First-principles data

Experiment gives unstrained SiC (3C, F-43m) a smallest direct gap of 5.8 eV (X5v-X1c critical point transition, assigned with band calculation, reflectivity). According to PBE0, 3C-carborundum (-0.8% axial strain in the [110] direction) has a calculated lowest direct band-gap energy E_dir of 6.633 eV.
According to GGA-PBEsol, tetragonal Ta3TiC4 in No. 123 has a lattice parameter a of 3.121 Å, a unit-cell edge length c of 8.822 Å, a calculated density of 12.35 g/cm^3 and a mean nearest-neighbour distance of 2.173 Å.
In the lab, unstrained NbSiAs (P4/nmm) shows a volume of 16.04 Å³/atom (diffraction). According to r²SCAN, tetragonal NbSiAs in No. 129 (-1% biaxial strain parallel to (001)) has an atomic volume of 16.0 Å³/atom.
Measurements on KAuF4 (I4/mcm) find a volume of 17.01 Å³/atom (diffraction). At the GGA-PBEsol level, tetragonal potassium tetrafluoroaurate(III) in No. 140 shows an atomic volume of 17.2 Å³/atom.
At the PET-OMAD-S (machine-learned potential) level, cubic Sn3PbTe4 in No. 221 shows a bulk modulus B of 42 GPa.
According to GGA-PBE, cubic LaLu3S4 in No. 221 has a ΔH_f of -1.88 eV/atom.
At the RPBE level, AlB2-type TiB2 in P6/mmm (-4.5% biaxial strain in the (0001) plane) shows a near-Fermi-level density of states (DOS, window half-width ≈ 0.2 eV) of 0.117 states/eV per atom, an orientationally averaged unscreened plasma frequency of 3.947 eV, a Drude plasma frequency for light polarized in the basal plane of 3.967 eV, an unscreened plasma frequency along c of 3.907 eV, an orientation-averaged ρλ product of 21.70 10⁻¹⁶ Ω m² and a basal-plane resistivity scaling figure of merit (ρ_0λ) of 21.21 10⁻¹⁶ Ω m².
When LaAl2Ge2 (P-3m1) is measured, the volume is 22.43 Å³/atom (diffraction). According to MACE-MPA-0 (machine-learned potential), trigonal LaAl2Ge2 in No. 164 has an atomic volume of 22.7 Å³/atom.